Within HSE, Zn substituting for Si in HfFeNiSi2 (I-4m2) (1 in 10) is found to have a N(E) within ~0.4 eV of E_F of 0.286 states/eV per atom.
Within r²SCAN, a neutral Zr vacancy in YZrAs (I4/mmm) (30-atom cell) is found to have a N(E) within ~0.4 eV of E_F of 0.794 states/eV per atom.
A Rh-on-Ir substitution in W₂Ir₃Co₃ (P-6m2) (11.1% Rh) was studied in r²SCAN, where its N(E) within ~0.4 eV of E_F equals 0.548 states/eV per atom, its spin polarisation in the vicinity of the Fermi level equals -5.27 %, its net spin magnetization integrated over the cell equals 9.904 μB and its largest atomic spin magnetic moment equals 1.318 μB.
A neutral Ti vacancy in Ti2TaRu6Al3 (P-3m1) (36-atom cell) was studied in r²SCAN+D3(BJ), where its N(E) within ~0.4 eV of E_F equals 0.629 states/eV per atom.
Within r²SCAN, a neutral O interstitial in TiTa5C3 (R3) (36-atom cell) is found to have a N(E) within ~0.4 eV of E_F of 0.348 states/eV per atom.
Within GGA-PBEsol, Cu substituting for Co in Ti2Co2NiSi4 (P-3m1) (25% Cu) (remark: doubtful: the average over energy may be far from the value at the Fermi level itself, and can even change the other way) is found to have a N(E) within ~0.4 eV of E_F of 0.435 states/eV per atom.
Zr₂AuB₂ (Cmmm) was studied in HISS, where its N(E) within ~0.4 eV of E_F equals 0.355 states/eV per atom.
Within TM, YNi₃Zn₂ (Cmmm) is found to have a N(E) within ~0.4 eV of E_F of 0.626 states/eV per atom.
CoNi₃Ag₂Al₆ (I4mm) was studied in r²SCAN, where its N(E) within ~0.4 eV of E_F equals 0.418 states/eV per atom, its Voigt–Reuss–Hill shear modulus equals 59.25 GPa, its Hill-averaged Young's modulus equals 156.3 GPa, its alloy formation enthalpy from the P4/mmm parent compounds Co₂AgAl₃ and Ni₂AgAl₃ equals 10.02 meV/atom, its ν_VRH equals 0.319 and its polycrystalline longitudinal elastic wave velocity v_l equals 5.874 km s⁻¹.
A Pt-on-Pd substitution (site 1 of 4) in Ca₂Pd₉Bi (P4/mmm) (1 in 18) was studied in WC, where its N(E) within ~0.4 eV of E_F equals 0.673 states/eV per atom.
Cl substituting for Se (next to 4 Ca and 2 Y) in Ca4YSe5 (I4/m) (1 in 15) was studied in HSEsol, where its N(E) within ~0.4 eV of E_F equals 0.236 states/eV per atom.
A neutral Mo vacancy in Zr₂MoAu (P4/mmm) (32-atom cell) was studied in HSE, where its N(E) within ~0.4 eV of E_F equals 0.619 states/eV per atom.
Within GGA-PBEsol, a neutral In-on-Cu antisite in AuCuIn2Sn4 (P3m1) (32-atom cell) (remark: doubtful: the cell, or its vacuum, may be too small for this result) is found to have a N(E) within ~0.4 eV of E_F of 0.416 states/eV per atom.
La substituting for Hf (next to 6 Se) in Hf2SnSe4Te2 (P3m1) (1 in 8) was studied in r²SCAN, where its N(E) within ~0.4 eV of E_F equals 0.232 states/eV per atom.
ScGe₃ (Cmcm) was studied in DFT-LDA, where its N(E) within ~0.4 eV of E_F equals 0.354 states/eV per atom.
Within DFT-LDA, ScRuAl5 (P4/mmm) is found to have a N(E) within ~0.4 eV of E_F of 0.376 states/eV per atom.
Within HSE, a neutral Y antisite on the Mg site in MgYSn₂ (I-42m) (32-atom cell) is found to have a N(E) within ~0.4 eV of E_F of 0.234 states/eV per atom.
HfPd2In (P4/mmm) was studied in optB88-vdW, where its N(E) within ~0.4 eV of E_F equals 0.501 states/eV per atom.
A neutral C vacancy (site 1 of 2) in Zr₈C₃N₄ (C2/m) (30-atom cell) was studied in r²SCAN, where its N(E) within ~0.4 eV of E_F equals 0.293 states/eV per atom.
A Li-on-Au substitution in Sc₄AuGa₃ (P4/mmm) (1 in 4) was studied in r²SCAN, where its N(E) within ~0.4 eV of E_F equals 0.563 states/eV per atom.
Within optB88-vdW, Hf substituting for Zr in Zr2Ni2GeSb (Fdd2) (1 in 8) is found to have a N(E) within ~0.4 eV of E_F of 0.407 states/eV per atom.
Within HSE, an Au-on-Mg substitution (4-fold site) in Mg₉Si₅ (P6₃/m) (1 in 18) is found to have a N(E) within ~0.4 eV of E_F of 0.189 states/eV per atom.
Within r²SCAN+rVV10, germanium(II) sulfide (GeS) (Amm2) is found to have a N(E) within ~0.4 eV of E_F of 0.064 states/eV per atom.
Within GAM, monoclinic double perovskite strontium cobalt tungstate is found to have a N(E) within ~0.4 eV of E_F of 0.330 states/eV per atom, a spin polarisation in the vicinity of the Fermi level of -99.88 % and a largest atomic spin magnetic moment of 2.627 μB. When it is measured, the ordered moment is 2.35 μB (powder, for Co, 4 K, neutron diffraction).
A neutral Hf-on-V antisite (site 1 of 4) in HfV8W3 (P3m1) (36-atom cell) was studied in GGA-PBEsol, where its N(E) within ~0.4 eV of E_F equals 0.745 states/eV per atom.
SrNiIn₄ (Cmcm) was studied in r²SCAN+rVV10, where its N(E) within ~0.4 eV of E_F equals 0.380 states/eV per atom.
Within optB88-vdW, MnFe₄PdNi₄ (P4mm) is found to have a N(E) within ~0.4 eV of E_F of 0.983 states/eV per atom, a spin polarisation in the vicinity of the Fermi level of -23.23 % and a largest atomic spin magnetic moment of 2.995 μB.
Within HSE, a neutral Si vacancy (next to 3 Zn) in La₂CuZnSi₂ (P-6m2) (24-atom cell) is found to have a N(E) within ~0.4 eV of E_F of 0.603 states/eV per atom.
Within GGA-PBEsol, Ba₂Pd₄InSn₃ (C222) is found to have a N(E) within ~0.4 eV of E_F of 0.592 states/eV per atom.
A neutral Au vacancy (next to 1 Au and 2 Ga) in Sr2Au3Ga (Pmm2) (24-atom cell) was studied in r²SCAN, where its N(E) within ~0.4 eV of E_F equals 0.494 states/eV per atom.
Within GGA-PBEsol, a neutral Cr antisite on the As site in Cr₃CAs (Cmcm) (30-atom cell) (remark: not the ground state) is found to have a N(E) within ~0.4 eV of E_F of 0.965 states/eV per atom, a spin polarisation in the vicinity of the Fermi level of 3.00 %, a net spin magnetization integrated over the cell of 3.378 μB and a largest atomic spin magnetic moment of 0.847 μB.
Within r²SCAN, a neutral W-on-Pt antisite (site 2 of 2) in WPt3 (Pmmn) (32-atom cell) is found to have a N(E) within ~0.4 eV of E_F of 0.598 states/eV per atom.